Calculated properties

Calculations on tetragonal CeCsO₂ in P4/mmm, No. 123 with rSCAN yield a mean Fermi velocity ⟨v_F⟩ of 1.313 10⁵ m/s and a highest spin magnetic moment among all atomic sites of 0.515 μ_B.
Calculations on orthorhombic ordered Zr₀.₅Hf₀.₂₅Ti₀.₂₅O₂ in Immm, No. 71 (under biaxial strain of +0.8% in the (001) plane) with PET-MAD-S 1.6+D3(BJ) (machine-learned potential) yield a total energy per atom referenced to zero strain of 2.834 meV atom⁻¹ and a half-trace of the in-plane stress tensor (compression negative) of 4.630 GPa.
Calculations on tetragonal MnNbC in I4̄m2, No. 119 with DFT (r2SCAN) yield a net magnetic moment μ of 0.9 Bohr magnetons per atom.
Calculations on orthorhombic Ti₃VSi₄ in Pmmm, No. 47 with DFT (PBEsol) yield a near-Fermi-level density of states (DOS, window half-width ≈ 0.2 eV) of 0.626 states/eV per atom.
Calculations on trigonal selenium in P3₁21, No. 152 (under biaxial strain of +3% in the (0001) plane) with PBE+D3(BJ) (remark: doubtful) yield a mean electronic dielectric constant ε_∞ of 16.65. As measured, unstrained Se (gray (trigonal), P3121) has an electronic permittivity of 7 (in the basal plane, high frequency).
With DFT (PBE), we obtain for trigonal cesium aluminum molybdate in P3̄m1, No. 164 (at a pressure of 1.5 GPa) a calculated electronic band gap of 3.9 eV.
Calculations on tetragonal VNb₄N₅ in I4/mmm, No. 139 with DFT (r2SCAN) yield a net magnetic moment μ of 0.2 Bohr magnetons per atom.
With rev-vdW-DF2, we obtain for tetragonal SnBaO₂ in P4mm, No. 99 an elastic stiffness constant C13 of 49.18 GPa, an elastic stiffness constant C33 of 52.55 GPa, an elastic stiffness constant C44 of 36.31 GPa and a Poisson's ratio (Voigt–Reuss–Hill average) of 0.305.
Calculations on tetragonal CoTiCa₂O₆ in P4/mmm, No. 123 with PET-OMat-S (machine-learned potential) yield a polycrystalline shear modulus in the Voigt-Reuss-Hill approximation of 87.37 GPa, a VRH Young's modulus of 220.2 GPa, an elastic stiffness constant C11 of 280.8 GPa, an elastic stiffness constant C12 of 90.38 GPa, an elastic stiffness constant C13 of 96.85 GPa and an elastic stiffness constant C33 of 247.8 GPa.
With DFT (PBE), we obtain for orthorhombic ordered PtGe₀.₅Si₀.₅ in Pmc2₁, No. 26 (with the lattice vectors of Ni₂GeSi) a near-Fermi-level density of states (DOS, window half-width ≈ 0.2 eV) of 0.209 states/eV per atom.
With DFT (PBEsol), we obtain for GeSi2O6 in C2 (+1% biaxial strain in the (001) plane) a d_max from Ge to its first coordination shell of 1.743 Å and an out-of-plane strain normal to (001) of -0.336 %.
With HSE06@PBE, we obtain for monoclinic ordered GaP₀.₅As₀.₅ in Pm, No. 6 a calculated electronic band gap of 1.9 eV. Measurements on GaP0.5As0.5 (alloy, F-43m) find a band gap of 2.0 eV (300 K).